DFT results

Calculations on TiN (R3m) with r²SCAN+SOC yield a mean atomic volume of 10 Å³/atom. In the lab, TiN (Fm-3m) shows a volume of 9.49 Å³/atom (diffraction).
Calculations on La2RuGe (Amm2, #38) with HSE06 yield a min. optical phonon freq. at Γ (imag. as negative) of 64.07 cm^-1.
Calculations on scheelite-type SrZnF4 with PBEsol yield a formation energy of -3.1 eV per atom.
Calculations on wolframite-type NiMoO4 ((010)-plane biaxial strain: +2%, cell clamped out of plane) with HSE06 (remark: not the ground state) yield a total magnetic moment per atom of 0.3 μB per atom.
With rVV10, we obtain for Ta3NbCo4Ge4 (P-43m, #215) (uniaxial strain ε = -0.5% along [110]) a strain-induced change in total energy of 0.299 meV per atom and a uniaxial stress σ (positive in tension) of -1.202 GPa.
With WC, we obtain for fluorite-type CoSi2 (Fm-3m) (-2% uniaxial strain along [111]) an electronic DOS in a window of about ±0.2 eV centered on the Fermi energy of 0.340 states/eV per atom and a mean magnitude of the group velocity on the Fermi surface of 7.450 10⁵ m/s.
With HSE06, we obtain for Ra2Mg4Se3S3 (C2) a formation energy of -1.7 eV per atom.
With OFR2, we obtain for InB3As4 (Cm, #8) a calculated band gap of 0.0 eV.
Calculations on Ba2SrAg (P4mm) with HSE06 (remark: without LO-TO splitting) yield an ω_max(Γ) of 98 cm^-1.
With PBEsol, we obtain for LiZn3 (P63/mmc) a formation energy of -0.2 eV per atom.
With r²SCAN, we obtain for Ti3Mn2Fe (P4/mmm, #123) (+3% equibiaxial strain in (001)) (remark: doubtful) a min. optical phonon freq. at Γ (imag. as negative) of 97.67 cm^-1.
Calculations on Ga2B2AsPSb2 (C2, #5) with PBEsol (remark: doubtful: the gap is so narrow that the bands may be inverted) yield an orientationally averaged effective hole mass (harmonic average) of 0.211 m0.
With HISS, we obtain for Pt4ZrS5Se5 (P3m1, #156) a calculated lowest direct band-gap energy E_dir of 1.475 eV.
Calculations on ScZn5 (F-43m, #216) with r²SCAN yield a mean atomic volume of 16 Å³/atom.
With PBEsol, we obtain for Sr2CdPbS4 (P2/m, #10) an εs of 27.
Calculations on RuO4 (C2/c, #15) (at p = 1.5 GPa) with rVV10 yield a min. optical phonon freq. at Γ (imag. as negative) of 59.27 cm^-1.
With PBEsol, we obtain for La3Y3InGa2Ge3 (C2, #5) (+1.5% equibiaxial strain in (001)) an electronic DOS in a window of about ±0.4 eV centered on the Fermi energy of 0.766 states/eV per atom, a strain-induced change in total energy of 5.230 meV per atom and a mean in-plane stress (negative in compression) of 2.098 GPa.
With HISS, we obtain for GeSi5C2 (Pmm2) (+2.4% uniaxial strain along [100]) (remark: doubtful) a calculated lowest direct band-gap energy E_dir of 0.578 eV.
With r²SCAN+SOC, we obtain for Mo3NbN4 (I4/mmm, #139) a mean atomic volume of 10 Å³/atom.
Calculations on CsRbHfBr4I2 (Cm, #8) with PBEsol (remark: doubtful) yield a conduction-band effective mass of 1.21 m0.
Calculations on Sc4O4I3Br (Cm, #8) with DD-r²SCANH+SOC yield a calculated band gap of 3.7 eV.
With PBEsol, we obtain for ordered Al0.25In0.75P (Pm-3m, #221) an electronic DOS in a window of about ±0.2 eV centered on the Fermi energy of 0.521 states/eV per atom.
With r²SCAN+SOC, we obtain for LaHfCu2 (P4/mmm, #123) an electronic DOS in a window of about ±0.2 eV centered on the Fermi energy of 0.954 states/eV per atom and a mean magnitude of the group velocity on the Fermi surface of 3.629 10⁵ m/s.
Calculations on Mo2P3 (P-6m2, #187) with HSE12s yield an electronic DOS in a window of about ±0.2 eV centered on the Fermi energy of 0.164 states/eV per atom.
Calculations on MnRh2Al3 (P4/mmm) (+1.5% biaxial strain in the (001) plane) with r²SCAN yield an electronic DOS in a window of about ±0.2 eV centered on the Fermi energy of 0.294 states/eV per atom, a spin polarization around the Fermi energy of 19.70 %, a maximum site-projected spin moment of 3.088 μB, a strain-induced change in total energy of 4.262 meV per atom and a mean in-plane stress (negative in compression) of 3.090 GPa.
With PET-MAD-S 1.6 (machine-learned potential), we obtain for kesterite Cu2ZnSnSe4 (-2% equibiaxial strain in (001)) a strain-induced change in total energy of 3.838 meV per atom and a mean in-plane stress (negative in compression) of -1.337 GPa.
Calculations on RbBrF2 (P63/mmc, #194) (-1% equibiaxial strain in (0001)) with HSE06 yield a calculated band gap of 4.6 eV.
With HSE06, we obtain for ordered MgGe0.5Sn0.5 (I4/mmm, #139) an electronic DOS in a window of about ±0.2 eV centered on the Fermi energy of 0.330 states/eV per atom, a mean magnitude of the group velocity on the Fermi surface of 12.58 10⁵ m/s, a GH of 10.11 GPa, a Young's modulus (Voigt–Reuss–Hill average) of 28.55 GPa, a C11 of 63.40 GPa and a C12 of 59.12 GPa.
Calculations on TiPd7 (Fm-3m, #225) (-1.5% equibiaxial strain in (001)) with HSE06 yield an electronic DOS in a window of about ±0.2 eV centered on the Fermi energy of 0.571 states/eV per atom, a strain-induced change in total energy of 4.007 meV per atom and a mean in-plane stress (negative in compression) of -2.817 GPa.
With r²SCAN, we obtain for Co6ZnGaPb4 (P6/mmm, #191) (remark: doubtful: the cell isn't fully relaxed) a mean atomic volume of 18 Å³/atom.
Calculations on LiHfPtTl (F-43m, #216) with r²SCAN+rVV10 yield a mean atomic volume of 17 Å³/atom.
With MACE-MPA-0 (machine-learned potential), we obtain for Ga4AlBN6 (R3, #146) (uniaxial strain ε = +1% along [0001]) a mean atomic volume of 10 Å³/atom.